monoclinic CaLaPd₄As₄ [C2/m] / SevenNet-l3i5 (machine-learned potential) / average volume per atom: 19.7 Å3/atom
hexagonal TiCo₆Al₆ [P6/mmm] / PBEsol / DOS near E_F (about ±0.4 eV): 1.108 states/eV per atom / spin polarization P close to the Fermi level: -20.80 % / maximum atom-resolved spin moment: 0.295 μB
monoclinic MgCdZn₂O₄ [Cm], (001) in-plane biaxial strain of +1% / PBE+D4 / CBM effective mass: 0.15 mₑ
monoclinic Al₄PAs₂Sb [Cm], cell parameters taken from Ga₄PAs₂Sb / PBE / average nearest-neighbor distance ⟨d_NN⟩: 2.462 angstrom / mean bond length between the Al site and its 4 nearest neighbours: 2.517 angstrom
cubic Ca₆ZrO₈ [Fm3̄m] / mBJ / theoretical smallest valence-to-conduction band gap at the same k-point: 5.521 eV
rhombohedral BaSc₂ZrO₆ [R32] / PBE+U+D3(BJ)-ATM / frequency of the lowest Γ-point optical mode (negative values denote imaginary frequencies): -228.1 cm-1
monoclinic Cd₃ZnSe₄ [Cm] / PET-MAD-S 1.6 (machine-learned potential) / shear modulus (VRH average): 17.60 GPa / polycrystalline Young's modulus (Hill): 47.30 GPa
monoclinic HfZrTi₂Si₄ [Pm], +2.25% biaxial strain in (010), no Poisson relaxation / PBEsol / average nearest-neighbor distance ⟨d_NN⟩: 2.557 angstrom / smallest first-neighbour distance of hafnium: 2.667 angstrom / longest Hf–neighbour distance in the first coordination sphere: 2.907 angstrom
TiSi2O6 [C222] / PW91 / E_f: -2.77 eV atom⁻¹
orthorhombic HfCoSi₂ [Pmmm] / r2SCAN / E_f: -0.27 eV atom⁻¹
cubic Ag [Im3̄m] / PBEsol / DOS near E_F (about ±0.2 eV): 0.279 states/eV per atom / average electron speed at the Fermi level: 13.75 10⁵ m/s / stiffness matrix element C11: 110.1 GPa / stiffness matrix element C12: 120.6 GPa / stiffness matrix element C44: 69.05 GPa
CrW2CN2 [Amm2], -0.5% uniaxial strain along [100] / PBE / DOS near E_F (about ±0.2 eV): 0.499 states/eV per atom / energy relative to the unstrained structure: 0.635 meV atom⁻¹ / axial stress under uniaxial loading (tensile positive): -4.258 GPa
HfTiZr2O8 [Immm] / PET-OMAD-S (machine-learned potential) (remark: without LO-TO splitting) / highest-frequency Γ mode without LO–TO splitting: 772 cm-1
monoclinic Pt₃LiPd [P2/m] / LDA / DOS near E_F (about ±0.4 eV): 0.827 states/eV per atom
Cd5STe4 [R3m] / PBEsol (remark: doubtful: the gap is so narrow that the bands may be inverted) / harmonic mean of the directional hole effective masses: 0.117 mₑ
orthorhombic Sn₃Ge₃Si₂ [Pmm2], under uniaxial strain of -1% in the [010] direction / PBEsol / unit-cell parameter a: 4.176 angstrom / length of lattice vector b: 4.181 angstrom / c-axis length: 11.98 angstrom / crystallographic density D_x: 5.003 g/cm^3 / average nearest-neighbor distance ⟨d_NN⟩: 2.533 angstrom / smallest first-neighbour distance of silicon: 2.465 angstrom
orthorhombic PtGa₄ [Fmmm] / PET-OMat-S (machine-learned potential) (remark: doubtful: it relaxed to a cell whose proportions differ from the given one's by over 8%) / E_f: -0.30 eV atom⁻¹
Mo8Se3Te [P3m1] / PBE (remark: doubtful: it includes the strain energy of another functional's geometry) / E_f: 0.27 eV atom⁻¹
tetragonal SrCu₂Sb₂ [P4/nmm], (001) in-plane biaxial strain of -0.5% / r2SCAN / strain component in the direction normal to (001): 0.494 %
tetragonal RuNi₃CuAl₅ [P4mm] / MACE-MPA-0 (machine-learned potential) / average volume per atom: 12.6 Å3/atom
orthorhombic MgCd₂Zn₃O₆ [C222], (010) in-plane biaxial strain of -1% / HSE06@PBE / theoretical smallest valence-to-conduction band gap at the same k-point: 2.012 eV
Cu3Au-type Pt₃Sn / PET-OMAD-S (machine-learned potential) / average volume per atom: 16.0 Å3/atom; vs measured: volume 16.00 Å³/atom (diffraction)
tetragonal SnGeO₂ [P4mm] / r2SCAN+rVV10 / average volume per atom: 15.3 Å3/atom
YScIn2N4 [Pm], +1.5% biaxial strain in the (001) plane / PET-OMAD-S (machine-learned potential) / energy relative to the unstrained structure: 6.464 meV atom⁻¹ / mean in-plane stress (negative in compression): 5.350 GPa
cubic LiZnP [F4̄3m] / PBE+D3 / average volume per atom: 15.3 Å3/atom; vs measured: volume 16.08 Å³/atom (diffraction)
InGaSSe [R3m], -1.6% biaxial strain in the (0001) plane / PBE+D3(BJ) (remark: without LO-TO splitting) / highest-frequency Γ mode without LO–TO splitting: 302 cm-1
1T-TiSe₂, (0001) in-plane biaxial strain of -1.2% / PBE+D3(BJ) / DOS near E_F (about ±0.2 eV): 0.324 states/eV per atom / average electron speed at the Fermi level: 4.424 10⁵ m/s / energy relative to the unstrained structure: 2.830 meV atom⁻¹ / mean in-plane stress (negative in compression): -1.646 GPa
orthorhombic CoAuSn₈ [C222] / WC / E_f: -0.10 eV atom⁻¹
CuTe₂Cl, ultrathin sheet / PBEsol / E_vac − E_CBM: 4.16 eV
trigonal W₄S₃Se₅ [P3m1] / revTPSS / theoretical smallest valence-to-conduction band gap at the same k-point: 0.979 eV
Sn2C3Si3 [Cm], +0.75% uniaxial strain along [001] / LDA / average volume per atom: 14.7 Å3/atom
trigonal Al₃P₂As [P3m1], (101̄0) in-plane biaxial strain of +2.25% / GW (G0W0@LDA) / theoretical E_gap: 1.57 eV